Calculated properties

PBEsol+DMFT gives C2CdGeTi4 in P-6m2 a computed band gap of 0.00 eV. PET-OMat-S (machine-learned potential) predicts that Be2BiGe2P3 in C2 has an atomic volume of 20.1 Å³/atom. OFR2 gives BW2 in I4/mcm (+1.5% biaxial strain in the (110) plane, other dimensions held) a DOS within ~0.2 eV of EF of 0.570 states/eV per atom, a strain energy per atom of 12.65 meV per atom and an average in-plane stress (tensile positive) of 11.18 GPa. HSE06 predicts that ordered K2Sr2As0.5P0.5Bi in I4mm has a calculated density of 3.433 g cm⁻³, an average nearest-neighbor distance ⟨dNN⟩ of 3.227 angstrom, an a of 7.811 angstrom, a length of lattice vector c of 16.34 angstrom and a mean distance between the K site and its first-shell neighbors of 4.199 angstrom. r2SCAN predicts that Cd2MnS3 in P6_3mc (remark: not the ground state) has a highest spin magnetic moment among all atomic sites of 4.435 Bohr magnetons. PBEsol predicts that Mo2O8PbSr in I-4 has a linear birefringence (e-ray index minus o-ray index) of -0.048. HSE06 gives W3TaN4 in Pm (remark: doubtful: it includes the strain energy of another functional's geometry) an E_form of -0.13 eV per atom. PBEsol gives Pt2PdCu3 in P4/mmm (remark: without LO-TO splitting) a maximum zone-center phonon frequency (no LO-TO splitting) of 242 cm-1. LDA predicts that ZrSn2S5Se in P3m1 has an orientationally averaged effective hole mass (harmonic average) of 0.563 m₀, a Voigt–Reuss–Hill shear modulus of 25.93 GPa, an isotropic Young's modulus in the Voigt–Reuss–Hill (VRH) scheme of 64.59 GPa, an elastic stiffness coefficient c11 of 140.6 GPa and an elastic stiffness coefficient c12 of 34.07 GPa. LDA gives GaNSr in P4/nmm an atomic volume of 17.7 Å³/atom. SevenNet-l3i5 (machine-learned potential) gives ReO3-type F3Ti an atomic volume of 15.4 Å³/atom. In the lab, F3Ti (R-3c) shows a volume of 14.53 Å³/atom (diffraction). r2SCAN+rVV10 predicts that Ti3MoNi2 in P4/mmm has an atomic volume of 14.0 Å³/atom. r2SCANh predicts that F8SiSr2 in C2/m has a computed lowest direct bandgap of 8.660 eV. DD-RSH-CAM gives Sr2Ag2AsPO8 in Amm2 (+2% uniaxial strain along [010], other dimensions held) (remark: doubtful: the differences between the cells may be largely numerical noise or rounding) a computed band gap of 5.47 eV. r2SCAN gives Rb2S4ScY in P2/m an atomic volume of 25.9 Å³/atom. PET-OMAD-S (machine-learned potential) gives Sn7Ge9 in P3m1 a K0 of 50 GPa. LDA gives In2SbTe in P4/mmm an atomic volume of 27.7 Å³/atom. HSE06 gives GeTiV in P4/nmm a lowest optical phonon frequency at Γ (imaginary shown as negative) of 131.4 cm-1. HSE06 gives hexagonal InGaO3 in P63/mmc (+0.8% biaxial strain in the (11-20) plane) a computed band gap of 3.17 eV. Experiment gives unstrained InGaO3 (β-Ga2O3 type, C2/m) a band gap of 3.3 eV (approximate). vdW-DF2 gives Ag3Na3Sb2 in R-3m a CBM effective mass of 0.26 m₀. r2SCAN predicts that Nd2AuZnSi2 in P-6m2 (at 2 GPa) has a DOS within ~0.2 eV of EF of 1.567 states/eV per atom, an electron spin polarization in an energy window around EF of 93.07 % and a highest spin magnetic moment among all atomic sites of 3.098 Bohr magnetons. HSE06+D3(BJ) predicts that AlBiS6Sb2 in R3m has a computed lowest direct bandgap of 1.014 eV. PBEsol gives CoFeNi4Pt2 in C222 a computed band gap of 0.00 eV. PET-OMAD-S (machine-learned potential) gives SrAgCuGe2 in I-4m2 (remark: without LO-TO splitting) a maximum zone-center phonon frequency (no LO-TO splitting) of 219 cm-1. MACE-MPA-0 (machine-learned potential) predicts that AuV in P4/nmm has an elastic stiffness coefficient c44 of 73.07 GPa and a Hill-averaged Poisson ratio of 0.368. r2SCAN gives As3Ga3Se2Te4 in P-1 a K0 of 40 GPa. rMGGAC predicts that F4La2S2Sr in I4/mmm (+1% biaxial strain in the (001) plane) has a computed band gap of 2.50 eV. PBEsol gives Ca4ClSbTe2 in I4/mmm an elastic stiffness coefficient c33 of 64.27 GPa, an elastic stiffness coefficient c44 of 17.01 GPa, a highest zone-center phonon frequency of the computed cell of 191.5 cm-1, a Hill-averaged Poisson ratio of 0.240, an aggregate compressional wave velocity VP of 4.118 km s⁻¹ and a polycrystalline transverse sound velocity of 2.408 km s⁻¹. HISS gives FeNb5 in P4/mmm (+1.6% biaxial strain in the (001) plane) a computed band gap of 0.00 eV. PBEsol gives Cd4SSe2Te3Zn2 in P1 (+2% biaxial strain in the (100) plane) an atomic volume of 28.9 Å³/atom. r2SCAN+D3(BJ) gives BiInS3 in Cmc2_1 an atomic volume of 25.1 Å³/atom. r2SCAN predicts that Ge2LaMn2N in Cmmm (+2% biaxial strain in the (001) plane) has a DOS within ~0.4 eV of EF of 0.508 states/eV per atom, a highest zone-center phonon frequency of the computed cell of 340.1 cm-1, a highest spin magnetic moment among all atomic sites of 3.251 Bohr magnetons, a strain energy per atom of 7.774 meV per atom and an average in-plane stress (tensile positive) of 3.615 GPa.